Crystal, Symmetry, Case, Functional, Remark, Cell volume per atom [Å³/atom], observed
ordered In₀.₂₅Sc₀.₇₅N, Imm2, -, LDA, -, 13.3, -
Sr2Cu2SnGe3, Amm2, -, optB88-vdW, -, 23.3, -
silicon-III, -, -, Tersoff (force field), -, 18.3, volume = 18.26 Å³/atom (diffraction)
Mg₂Pt₂ZnIn, P4̄m2, at p = 4 GPa, MACE-MPA-0 (machine-learned potential), -, 19.4, -
Cu₂HfSe₃, C2/m, -, r²SCAN, -, 20.8, -
C12H4I4Se2S4, P-1, -, rVV10, -, 17.8, -
ordered Cu₂NiSi₀.₅Ge₀.₅O₅, Cm, uniaxial strain ∥ [001]: +0.75%, PBEsol, doubtful, 11.4, -
CoB (cobalt monoboride), Pnma, under biaxial strain of +0.75% in the (100) plane, PBEsol, -, 7.6, unstrained CoB (Pnma): volume = 7.86 Å³/atom (diffraction)
1T-titanium ditelluride, P3̄m1, uniaxial strain ∥ [112̄0]: -1%, vdW-DF2, -, 31.2, unstrained TiTe2 (P-3m1): volume = 26.76 Å³/atom (diffraction)
Sc₂Cu₆Ge, C2/m, at p = 9 GPa, SevenNet-0 (machine-learned potential), -, 13.5, -
ordered ZnS₀.₂₅Se₀.₇₅, Pmc2₁, -, Stillinger-Weber (force field), -, 22.1, -
ilmenite-type zinc metastannate, R3̄, at p = 10 GPa, r²SCAN, -, 10.9, -